DFT results

The (110) surface of YRhTe (space group F-43m) was studied in band alignment in G0W0 (on r²SCAN's bands), where its E_vac − E_VBM at the G0W0 level equals 3.81 eV and its electron affinity χ at the G_0W_0 level equals 3.06 eV. Within r²SCAN, Sc2Ba2O5 (space group Ima2) is found to have an enthalpy of formation of -3.4 eV/atom. a crystal of silicon grown at 650 °C with gallium impurities at a density of 10^20.02 cm⁻³ was studied in VASP (PBEsol with hybrid band edges), where its log₁₀(p/cm⁻³) equals 20.01, its acceptor ionization energy E_A equals 0.0431 eV, its solid solubility as log10(atoms/cm³) equals 18.74 and its supersaturation (μ − μ_sat) equals 0.489 eV. BiNi2Sb(10-10) (space group P-6m2) was studied in PET-MAD, on a structure that it relaxed and DFT didn't, where its H adsorption energy from a machine-learned potential (structure relaxed with the same potential) equals -0.48 eV, its energy of adsorption of CH3 from a machine-learning force field (MLFF) at the MLFF-relaxed geometry equals 0.52 eV and its hydrogen adsorption energy minus CH3 adsorption energy, relaxed and evaluated with a machine-learning interatomic potential equals -1.00 eV. CdMo4B4 (space group P-4m2) was studied in r²SCAN+rVV10, where its enthalpy of formation equals -0.4 eV/atom. KTlF4 (space group P4/mmm) was studied in r²SCAN, where its atomic volume equals 15 A^3/atom. NbK3S4 (space group Pnma) was studied in HSE, where its calculated smallest direct band-gap energy E_g,dir equals 3.31 eV. Bi2SrKO6 (space group P21/m) was studied in r²SCAN, where its calculated band gap equals 0.0 eV. AlB2-type YbB2 was studied in GGA-PBE, where its atomic volume equals 12 A^3/atom. Measurements on it find a volume of 11.38 Å³/atom (diffraction). Ir4Ga3Si (space group Im-3m) was studied in r²SCAN (remark: the magnetic order is undecided), where its total magnetic moment per atom equals 0.1 μB/atom. Within VASP (PBE, half hole), F–Si–CH2–Si–Cl surface dimer (ε = −2%) is found to have a Si 2p CLS (right atom) of 1.11 eV. magnesium-doped AlN with a dopant concentration of 10^16.5 cm⁻³, annealed at 800 °C after growth at 950 °C, an anion share of 0.8 and a hydrogen partial pressure of 10^−1 bar was studied in our DFT code (r²SCAN) (remark: hydrogen from H2 or its compound with the anion, whichever gives it the lower chemical potential), where its Fermi energy at 300 K equals 0.265 eV.